According to r²SCAN, tetragonal Mg₂Rh₄GaGe [P4/mmm] has a volume per atom of 14 Å3/atom. According to r2SCAN+rVV10, tetragonal Sc₂NiAl₄Si₂ [I4/mmm] has a volume per atom of 16 Å3/atom. At the r²SCAN level, hexagonal LuPdAl [P6̄2m] shows a volume per atom of 19 Å3/atom. At the r²SCAN level, hexagonal RbMo₃S₃ [P6₃/m] shows a volume per atom of 23 Å3/atom. At the r2SCAN+rVV10 level, tetragonal ordered BeSe₀.₅S₀.₅ [P4̄m2] shows a volume per atom of 16 Å3/atom. According to r2SCAN+rVV10, monoclinic RuAsS [P2₁] has a volume per atom of 16 Å3/atom. According to r²SCAN, monoclinic Ni₅Pd₇ [C2/m] has a volume per atom of 13 Å3/atom. According to r2SCAN+rVV10, orthorhombic La₂SiAs [Cmcm] has a volume per atom of 28 Å3/atom. According to r²SCAN, TaNb6In [R-3m] has a volume per atom of 18 Å3/atom. At the r2SCAN+rVV10 level, elpasolite Cs₂NaScBr₆ [Fm3̄m] shows a volume per atom of 33 Å3/atom. According to r²SCAN, tetragonal Ni₂Se [P4/nmm] has a volume per atom of 13 Å3/atom. According to r²SCAN, tetragonal AgAl₂ [I4/mcm] has a volume per atom of 17 Å3/atom. At the r²SCAN level, spinel titanium disulfide shows a volume per atom of 20 Å3/atom. As measured, TiS2 (C2/m) has a volume of 39.12 Å³/atom (diffraction). According to HSE06, ferroelectric orthorhombic zirconia has a volume per atom of 11 Å3/atom. Experiment gives it a volume of 11.28 Å³/atom (diffraction). According to r2SCAN+rVV10, monoclinic Ag₄ZrTe₄ [P2/m] has a volume per atom of 26 Å3/atom. At the r²SCAN level, trigonal HfAl₄C₄ [P3̄m1] shows a volume per atom of 12 Å3/atom. According to r²SCAN, ScIrAl [Pnma] has a volume per atom of 17 Å3/atom. At the r²SCAN level, CuTi7(CO3)16 [P-1] shows a volume per atom of 11 Å3/atom. According to r²SCAN, cubic Ba₃BiO [Pm3̄m] has a volume per atom of 32 Å3/atom. At the r²SCAN level, MnBe2 [P63/mmc] shows a volume per atom of 9 Å3/atom. At the HSE06 level, orthorhombic LaScTe₃ [Pnma] shows a volume per atom of 30 Å3/atom. According to r²SCAN, monoclinic UZr₂N₃ [C2/m] has a volume per atom of 13 Å3/atom. According to r²SCAN, monoclinic Fe₂Pt₃Al [C2/m] has a volume per atom of 14 Å3/atom. According to r2SCAN+rVV10, monoclinic InSe₂ [C2/m] has a volume per atom of 26 Å3/atom.